First-principles data

Compound	Space group	Case	Method	Remark	Theoretical minimum vertical gap between the valence and conduction bands [eV]	lab value
ZnIn2Te4	I-4	-	r²SCAN+D4	-	1.39	smallest direct gap 1.87 eV (reflectivity)
gallium antimonide	-	on the r2SCAN+rVV10 structure	evGW0	-	0.99	band gap 0.8 eV (80 K, optical absorption edge)
alpha-calcium silicon nitride	-	on the r2SCAN structure	r²SCAN0	-	5.80	optical gap 4.16 eV (orthorhombic, approximate value, diffuse reflection spectrum)
lithium gallate	No. 33	on the r2SCAN structure	PBE0	-	5.81	band gap 5.6 eV (powder, optical band gap)
Bi₇O₅F₁₁	No. 5	-	PBE0	it relaxed far from the starting structure	6.07	band gap 4.05 eV (UV-vis diffuse reflectance)
NaB15	Imma	-	r²SCANh	-	0.41	-
orthorhombic Ag2SO4	Fddd	-	rev-vdW-DF2	-	1.37	-
CuCrO2	R-3m	-	optB86b-vdW	-	1.58	smallest direct gap 3.24 eV (powder, 295 K, diffuse reflectance)
CsTmZnTe3	Cmcm	on the r2SCAN+rVV10 structure	G0W0@HSE06	4f levels left out	2.85	-
wolframite-type MgWO4	P2/c	on the r2SCAN structure	CAM-B3LYP	-	8.06	optical gap 4.17 eV (at an unstated temperature, by ultraviolet–visible spectroscopy, on a sample made by solid-state reaction)
tetratitanium heptoxide	No. 2	on the r2SCAN+U structure	HISS	-	2.13	-
cubic scandia	-	-	PBE0	-	6.47	band gap 6.0 eV (approximate)
vacancy-ordered double perovskite rubidium hexabromotellurate	No. 225	-	r²SCAN0	-	3.63	-
Pb₂V₂O₅(SeO₃)₂	No. 2	on the r2SCAN structure	r²SCANh	-	3.45	-
Ag₂GeS₃	No. 36	-	AM05	-	0.64	smallest direct gap 2.13 eV (powder, UV-vis diffuse reflectance)
RbPb2Cl5	P21/c	-	r²SCAN+rVV10	-	4.16	band gap 4.83 eV (monoclinic)